First-principles data

Formula & Symmetry & Case & Functional & Remark & Result & experiment \\
\hline
beta-N$_4$Si$_3$ & - & carbon dopant on a nitrogen site (CN) (site 2 of 2), 12.5% C doping & PBE+D2 & - & net spin moment of the cell 1 μB; largest spin moment on one atom 0.365 μB & - \\
ordered Sc$_{0.5}$In$_{0.5}$N & #156 & - & MACE-MPA-0+D3(BJ) (machine-learned potential) & - & shear modulus (Hill average) 42.86 GPa; Young's modulus (Hill average) 114.5 GPa; elastic constant C11 193.6 GPa; elastic constant C12 106.3 GPa; elastic constant C13 82.03 GPa; elastic constant C33 144.0 GPa & - \\
InI & Cmcm & (100) surface, 9.5 Å film & DFT-LDA & - & ionization potential 5.6 eV & - \\
NbS$_8$Sn$_3$ & #164 & - & PBE+D3(BJ) & - & lattice constant a 7.313 Å; lattice constant c 5.683 Å; density 4.451 g/cm³; mean distance to the nearest neighbour 2.525 Å; mean spacing of the layers 5.683 Å & - \\
A15 IrTi$_3$ & - & iron dopant on an iridium site (FeIr), site fraction 1/8 & SevenNet-0 (machine-learned potential) & - & substitution energy 1.9 eV & - \\
PdNiSi & P-62m & - & DFT (PBEsol) & - & volume 12 Å³ per atom & - \\
In$_2$N$_4$P$_2$Sc$_3$Y & #12 & - & MACE-MPA-0 (machine-learned potential) & - & highest zone-centre vibration of the computed cell 519.0 cm⁻¹ & - \\
As$_2$In$_2$Sr & #194 & silicon dopant on an arsenic site (SiAs), site fraction 1/12 & r2SCAN meta-GGA & - & lattice constant a 4.267 Å; lattice constant c 18.09 Å; mean distance from the doped site to its 3 nearest neighbours 2.617 Å; change in volume per atom -0.158 % & - \\
Ti2ZrCN2 & I4/mmm & - & r2SCAN meta-GGA & - & density of states within about 0.4 eV of the Fermi level 0.364 states/eV per atom & - \\
hexagonal Na$_3$Sb (0001) surface & #194 & slab thickness = 9.5 Å & SCAN & - & electron affinity 1.9 eV & Na3Sb (P63/mmc): electron affinity = 2.1 eV \\
As$_2$K$_2$Ni (100) surface & #63 & slab thickness = 6.4 Å & DFT (PBE) & doubtful: it includes the strain energy of another functional's geometry & surface energy 0.3 J/m² & - \\
AuPt & #187 & - & DFT-LDA & - & density of states within about 0.2 eV of the Fermi level 0.493 states/eV per atom; mean Fermi velocity 7.352 10⁵ m/s & - \\
beta-BiKS$_2$ & - & - & HSEsol & - & calculated widest gap near the Fermi level 2.115 eV; calculated gap between filled and empty levels 2.115 eV & band gap = 1.55 eV (powder, diffuse reflectance) \\
VCoSi & I-4m2 & Hf substituting for V, under -1% of biaxial strain in the (001) plane (on the ordered crystal's own axes), 1 in 8 & DFT (PBEsol) & - & substitution energy 0.4 eV & - \\
LuBa2Cu3O6 & P4/mmm & (101) surface, 3.6 Å film & DFT (PBEsol) & - & work function 4.0 eV & - \\
Ag$_3$Au (0001) surface & #194 & slab thickness = 7.0 Å & RPBE & - & work function 4.5 eV & - \\
SnGe2N4 & P21/m & - & PET-OMAD-S (machine-learned potential) & - & bulk modulus 157 GPa & - \\
W2Si3Ge & Amm2 & - & SevenNet-0 (machine-learned potential) & - & shear modulus (Hill average) 57.33 GPa; Young's modulus (Hill average) 156.4 GPa; Poisson's ratio (Hill average) 0.364; longitudinal speed of sound in a polycrystal 5.110 km/s; transverse speed of sound in a polycrystal 2.362 km/s; elastic Debye temperature 327.7 K & - \\
beta-Co (001) surface & - & slab thickness = 5.2 Å & MEAM (force field) & - & surface energy 2.3 J/m² & Co (Fm-3m): mean surface energy = 2.282 J/m² (high temperature, near melting point) \\
wurtzite AsIn (10-10) surface & #186 & slab thickness = 11.2 Å & DFT (PBEsol) & - & electron affinity 4.3 eV & AsIn (F-43m): electron affinity = 4.9 eV (300 K) \\
HfZrSe2Te2 & P2/m & sheet, 4 layers & rev-vdW-DF2 & - & work function 4.9 eV & - \\
Mo$_2$S$_3$Se$_4$TeW$_2$ & #6 & - & r²SCAN+D3(BJ) & - & calculated band gap 0.8 eV & - \\
cubic O$_3$SrTi & - & - & DFT-LDA & - & volume 12 Å³ per atom & volume = 11.91 Å³/atom (diffraction) \\
rutile O$_2$Ti (100) surface & - & slab thickness = 6.9 Å & r2SCAN meta-GGA & - & ionization potential 8.2 eV & O2Ti (P42/mnm): ionisation energy = 7.36 eV (single crystal, (001) face, photoelectron spectroscopy) \\